[hybrid DFT (HSE06)] hexagonal Ba2 Bi2 Li1 Na1 in P-6m2: calculated band-gap energy = 0.77 eV
[r2SCAN+rVV10] cubic Al1 Nb1 O6 Sr2 in Fm-3m: calculated band-gap energy = 3.50 eV
[DFT (r2SCAN)] rhombohedral As6 Hf1 K2 O12 in R-3: calculated band-gap energy = 3.77 eV
[hybrid DFT (HSE06)] tetragonal Hg1 K2 O2 in I4/mmm: calculated band-gap energy = 3.42 eV
[hybrid DFT (HSE06)] orthorhombic Cs1 Se3 Y1 Zn1 in Cmcm: calculated band-gap energy = 3.13 eV; vs lab value: band gap 2.41 eV ((010) face, optical)
[hybrid DFT (HSE06)] Ag2ZnP2O7 in P42/mnm: calculated band-gap energy = 4.04 eV
[hybrid DFT (HSE06)] orthorhombic Bi1 I1 O6 Th1 in Pca21: calculated band-gap energy = 3.57 eV
[DD-r2SCANH with spin-orbit coupling] RaPoO3 in R3c: calculated band-gap energy = 2.61 eV